r2SCAN+rVV10 gives K2AgBiCl6 (#225) a cell volume per atom of 30.0 Å^3/atom. r2SCAN gives CaLaW4Si4C2 (P4/mmm) (no spin) a cell volume per atom of 16.1 Å^3/atom. r2SCAN predicts that CaWN2 (P63/mmc) has a cell volume per atom of 11.2 Å^3/atom. r2SCAN gives LaMg4Si3 (P4/mmm) a cell volume per atom of 21.4 Å^3/atom. r2SCAN predicts that RbKSrWO5 (#40) has a cell volume per atom of 18.2 Å^3/atom. In the lab, RbI (Fm-3m) shows a volume of 49.21 Å³/atom (diffraction). PBE gives rubidium iodide (#140) a cell volume per atom of 72.8 Å^3/atom. HSE06+D3 predicts that Mg3SbAs (#12) has a cell volume per atom of 24.7 Å^3/atom. PBE gives CrSeI (#216) a cell volume per atom of 28.1 Å^3/atom.